Computed values

1. Yb6O6SeS2 [P-31m]: DFT (r2SCAN) average volume per atom 15.6 Å³ per atom
2. tetragonal Cu$_4$Sc$_3$ [I4/mmm], +0.8% (001) biaxial strain: hybrid DFT (HSE06) average volume per atom 16.8 Å³ per atom
3. SnZrHfO6 [I4mm, no. 107]: DFT (r2SCAN) average volume per atom 10.9 Å³ per atom
4. CrGaF6 [P3]: hybrid DFT (HSE06) average volume per atom 12.3 Å³ per atom
5. LaFeGe3 [I4mm]: DFT (r2SCAN) average volume per atom 18.7 Å³ per atom [experiment: volume 19.01 Å³/atom (295 K, diffraction)]
6. tetragonal Mn$_4$PbSe$_2$Te$_3$ [I-4m2]: MACE-MPA-0 (machine-learned potential) average volume per atom 32.2 Å³ per atom
7. triclinic PbBa [P-1]: DFT-PBEsol (remark: doubtful: it relaxed to a cell whose proportions differ from the given one's by over 8%) average volume per atom 36.4 Å³ per atom
8. cubic RhAgRb$_2$Cl$_6$ [Fm-3m]: hybrid DFT (HSE06) average volume per atom 25.9 Å³ per atom
9. tetragonal Al$_2$CuRh$_4$Cr [P4/mmm]: DFT (r2SCAN) average volume per atom 13.2 Å³ per atom
10. tetragonal Tl$_4$MgLi$_3$ [P-4m2]: DFT (r2SCAN) average volume per atom 23.0 Å³ per atom
11. NiAuCu2In8 [I4/mmm]: MS-PBEl average volume per atom 21.1 Å³ per atom
12. La5Ag4Sn [P4/mmm]: PET-OMAD-S (machine-learned potential) (remark: doubtful: it relaxed to a cell whose proportions differ from the given one's by over 8%) average volume per atom 26.9 Å³ per atom
13. tetragonal Cu$_6$Pd$_2$AuPt$_3$ [I4mm], -1.5% (100) biaxial strain: PET-OMat-S (machine-learned potential) average volume per atom 13.7 Å³ per atom
14. rhombohedral Zn$_3$AuCd$_2$ [R-3m], +1% (0001) biaxial strain: SevenNet-l3i5 (machine-learned potential) average volume per atom 18.0 Å³ per atom
15. Cu2ZnGeS4 [Ama2], +1.5% biaxial strain in the (100) plane: DFT (r2SCAN) average volume per atom 19.1 Å³ per atom
16. trigonal Zn$_3$STe$_2$ [P3m1]: PET-OMAD-S (machine-learned potential) average volume per atom 25.0 Å³ per atom
17. C10H10O4S2 [P-1], at 2 GPa: rVV10 average volume per atom 9.0 Å³ per atom [experiment: C10H10O4S2 (P-1) at ambient pressure: volume 10.29 Å³/atom (296 K, diffraction)]
18. triclinic Ni$_4$Ca$_7$Sr [P1], +1.5% (100) biaxial strain: DFT-PBEsol average volume per atom 29.0 Å³ per atom
19. trigonal ZnCdTe$_2$ [P3m1]: Stillinger-Weber (force field) average volume per atom 31.0 Å³ per atom
20. cubic Cr$_2$Ta [Fd-3m]: hybrid DFT (HSE06) average volume per atom 13.5 Å³ per atom [experiment: Cr2Ta (P63/mmc): volume 14.11 Å³/atom (diffraction)]
21. In3Al2N4Sb [R3m], at 1.5 GPa: DFT (r2SCAN) average volume per atom 16.4 Å³ per atom
22. rhombohedral BiInKCs [R3m], P = 1.5 GPa: LAK average volume per atom 42.2 Å³ per atom
23. Fe2SmC2 [I4/mmm, no. 139]: DFT-PBEsol average volume per atom 11.5 Å³ per atom
24. chalcopyrite-type ZnSiP$_2$, -0.8% (110) biaxial strain: hybrid DFT (HSE06) average volume per atom 18.9 Å³ per atom
25. Ba2SrY3Ag3In3 [Imm2]: DFT-PBEsol average volume per atom 28.3 Å³ per atom
26. InGa4As5 [Cm]: MACE-MPA-0 (machine-learned potential) average volume per atom 24.8 Å³ per atom
27. C9H11ClN2O [P-1], at 1 GPa: r2SCAN+D3(BJ) average volume per atom 9.1 Å³ per atom [experiment: C9H11ClN2O (P-1) at ambient pressure: volume 10.41 Å³/atom (293 K, diffraction)]
28. hexagonal W$_4$GeC$_2$As [P-6m2]: hybrid DFT (HSE06) average volume per atom 13.2 Å³ per atom
29. tetragonal In$_6$CoLa [P4/mmm]: hybrid DFT (HSE06) average volume per atom 24.1 Å³ per atom
30. monoclinic Sn$_7$C [Pm]: DFT-PBEsol average volume per atom 28.9 Å³ per atom
31. monoclinic Ag$_2$GeS$_3$ [Cc]: SevenNet-l3i5 (machine-learned potential) average volume per atom 23.0 Å³ per atom [experiment: Ag2GeS3 (Cmc21): volume 22.06 Å³/atom (diffraction)]
32. hexagonal Ni$_3$TiSiGe [P-6m2]: DFT (r2SCAN) average volume per atom 12.4 Å³ per atom